DFT results

TaFe₂B₄ (space group Immm)
functional: LAK
net spin moment: 0.62 μB per atom

1T-CrTe₂ (space group P-3m1)
functional: rVV10
net spin moment: 0.82 μB per atom
expt.: saturation moment per atom = 0.7 μB (magnetisation)

V₆AuSi (space group Pm-3)
functional: r2SCAN
net spin moment: 0.41 μB per atom

MnCoNi₆ (space group R-3m)
functional: PBE
net spin moment: 1.06 μB per atom

La3TiAl2O9 (space group P4/mmm)
functional: PBE
net spin moment: 0.05 μB per atom

MoPF (space group P-6m2)
functional: rVV10
net spin moment: 0.10 μB per atom

MnRhLi₂ (space group Fm-3m), at 3 GPa
functional: r2SCAN
net spin moment: 1.14 μB per atom

W₂Mn₃Si (space group P6₃/mmc), spins alternating (0001) planes
functional: r2SCAN
net spin moment: 0.00 μB per atom

Fe₃CoZr₂O₈ (space group C2/c)
functional: PBE+U
net spin moment: 0.07 μB per atom

Fe₂Co₃Ni₃ (space group P-4m2), -0.5% biaxial strain in the (001) plane
functional: LDA
net spin moment: 1.41 μB per atom

Ag4CoO3 (space group Cc)
functional: PBE+U
net spin moment: 0.37 μB per atom

ZrVS₂Se₂ (space group Pm)
functional: LDA
net spin moment: 0.13 μB per atom

Fe₄CoNi₅ (space group P4/mmm), on the lattice of Fe4CoPt5
functional: AM05
net spin moment: 1.67 μB per atom

BaCdCr₄O₈ (space group Imm2)
functional: r2SCAN
net spin moment: 0.86 μB per atom

PbVO₃ (space group P4mm), +1.6% biaxial strain in the (110) plane
functional: PBEsol
net spin moment: 0.20 μB per atom

MoMnB2 (space group I41md)
functional: LDA
net spin moment: 0.42 μB per atom